Computed values

Crystal & Symmetry & System & Method & Remark & Result & experiment \\
\hline
BrF3 (bromine trifluoride) & No. 36 & +0.5% biaxial strain in the (001) plane & vdW-DF-C09 & doubtful: it relaxed to a cell whose proportions differ from the given one's by over 8% & computed minimum direct energy gap 1.856 eV & - \\
CdF2 & - & sheet & PBEsol & - & valence band maximum below the vacuum level 8.8 eV & - \\
YInGa4Al2N8 & No. 6 & +2.4% uniaxial strain along [100], other dimensions held & LDA & - & orientationally averaged effective hole mass (harmonic average) 0.858 mₑ & - \\
ordered Mg0.25Cd0.5Hg0.25Te & No. 8 & - & HSE06+D3(BJ) & - & computed VBM–CBM gap 1.5 eV & - \\
Ta3Fe8Al & No. 156 & - & PBE & - & V/N 13 Å3/atom & - \\
SnPbGe2 & Pmm2 & - & PBEsol & - & enthalpy of formation 0.2 eV per atom & - \\
PdNiSi2 & No. 25 & -2.25% uniaxial strain along [001], other dimensions held & PBEsol & - & near-Fermi-level density of states (DOS, window half-width ≈ 0.4 eV) 0.267 states/eV per atom; strain energy per atom 7.812 meV atom⁻¹; stress along the uniaxial loading direction (positive for tension) -9.111 GPa & - \\
Ti3NiPd2Ge3 & No. 38 & - & MACE-MPA-0 (machine-learned potential) & - & bulk elastic modulus 146 GPa & - \\
In3TeSeS & Cm & at 1.5 GPa & LDA & doubtful: the gap is so narrow that the bands may be inverted & orientationally averaged effective hole mass (harmonic average) 0.172 mₑ & - \\
Na2GeO3 (sodium germanate) & No. 36 & - & PBEsol & - & V/N 14 Å3/atom & volume 13.78 Å³/atom (diffraction) \\
Pb3Sn2S7 & I4/mmm & - & r2SCAN & doubtful & near-Fermi-level density of states (DOS, window half-width ≈ 0.4 eV) 0.160 states/eV per atom & - \\
HfCoNiSi2 & No. 119 & +1.2% biaxial strain in the (001) plane & PBEsol & - & strain along the (001) plane normal -1.198 % & - \\
BiSe (bismuth monoselenide) & No. 194 & on the lattice of InSe & PBE+rVV10L & doubtful & near-Fermi-level density of states (DOS, window half-width ≈ 0.2 eV) 0.521 states/eV per atom; mean magnitude of the group velocity on the Fermi surface 6.869 10⁵ m/s & - \\
TaPtSe4 & No. 10 & - & PET-MAD-S 1.6 (machine-learned potential) & doubtful: it includes the strain energy of another functional's geometry & enthalpy of formation -0.6 eV per atom & - \\
ordered Ta0.5Nb0.5C & No. 166 & - & LDA & - & V/N 11 Å3/atom & - \\
MnFePd6 & No. 225 & - & PBE & - & second-order elastic constant C44 90.10 GPa; maximum spin magnetic moment on a single atom 3.926 μB; Poisson's ratio (Hill) 0.330; polycrystalline longitudinal sound velocity 4.831 km s⁻¹; S-wave velocity of the polycrystalline material 2.434 km s⁻¹; Debye temperature ΘD from the average sound velocity 330.4 K & - \\
Li2HfWO6 & No. 83 & - & r2SCAN & doubtful & average electron effective mass 0.71 mₑ & - \\
CoNi4Si10 & No. 71 & +3% uniaxial strain along [001] & PW91 & - & V/N 14 Å3/atom & - \\
Nb2ZrMoO8 & No. 25 & - & revPBE & - & near-Fermi-level density of states (DOS, window half-width ≈ 0.4 eV) 0.834 states/eV per atom & - \\
Ge2Ga2Se5 & No. 164 & at 6 GPa & LDA & - & V/N 19 Å3/atom & - \\
half-Heusler MnNiSb & F-43m & - & revPBE & - & V/N 18 Å3/atom & volume 17.16 Å³/atom (diffraction) \\
B3P2As & No. 119 & +0.5% uniaxial strain along [100] & r2SCAN & - & V/N 12 Å3/atom & - \\
TaWMoN3 & No. 146 & +3% biaxial strain in the (0001) plane & r2SCAN & - & lattice parameter a 5.167 angstrom; unit cell dimension c 8.439 angstrom; ρ 12.84 g/cm^3; ⟨dNN⟩ 2.212 angstrom; shortest W–neighbor distance in the first coordination shell 2.207 angstrom; longest W–X distance (X = first-shell neighbor) 2.235 angstrom & - \\
ordered W0.5Mo0.5S0.5Te1.5 & No. 156 & - & GW (G0W0@PBE) & - & computed minimum direct energy gap 1.151 eV & - \\
NiAs-type molybdenum mononitride & No. 194 & +2% biaxial strain in the (0001) plane & PBE & - & near-Fermi-level density of states (DOS, window half-width ≈ 0.2 eV) 0.483 states/eV per atom; mean magnitude of the group velocity on the Fermi surface 6.733 10⁵ m/s; strain energy per atom 15.38 meV atom⁻¹; average in-plane stress (tensile positive) 11.56 GPa & - \\
C & - & sheet, +2% uniaxial strain in its plane, at right angles to a shortest lattice vector & GFN1-xTB (tight binding) & - & lowest zone-center optical phonon frequency (negative if imaginary) 775.3 1/cm & - \\
fluorite-type strontium chloride & - & +2% biaxial strain in the (001) plane & CHGNet 0.3.0 (machine-learned potential) & - & strain energy per atom 4.262 meV atom⁻¹; average in-plane stress (tensile positive) 1.097 GPa & - \\
LiNbS3 & C2/m & at 16 GPa & PET-OMAD-S (machine-learned potential) & - & V/N 15 Å3/atom & - \\
MnCr2Te4 & No. 12 & - & MACE-MPA-0 (machine-learned potential) & - & bulk elastic modulus 39 GPa & - \\
monoclinic Li2MnO3 & - & +1.5% biaxial strain in the (001) plane & vdW-DF & doubtful & average electron effective mass 3.89 mₑ & - \\
Cr3SnN & No. 166 & - & CHGNet 0.3.0 (machine-learned potential) & - & V/N 12 Å3/atom & - \\
GeSiN2O & No. 4 & +1.5% biaxial strain in the (100) plane, other dimensions held & PBE & - & orientationally averaged effective hole mass (harmonic average) 5.186 mₑ; strain energy per atom 4.295 meV atom⁻¹; average in-plane stress (tensile positive) 3.792 GPa & - \\